Computed values

According to LDA (VWN), tetragonal GaBP2 (#115) (remark: doubtful: the gap is so narrow that the bands may be inverted) has an effective mass of electrons of 0.25 m0.
According to DFT (LDA), B1 LiCl (biaxially strained by -1.5% in the (110) plane) has a mean atomic volume of 15.1 A^3/atom. In experiments on unstrained LiCl (Fm-3m), the volume is 17.00 Å³/atom (diffraction).
At the DFT-PBEsol level, fluorite-type Sn2Pt (#225) shows a mean atomic volume of 22.4 A^3/atom. Experiment gives Sn2Pt (Fm-3m) a volume of 22.19 Å³/atom (diffraction).
At the DFT-PBEsol level, alpha-NiS (#194) shows a ρ(300 K) of 40.8 uOhm cm.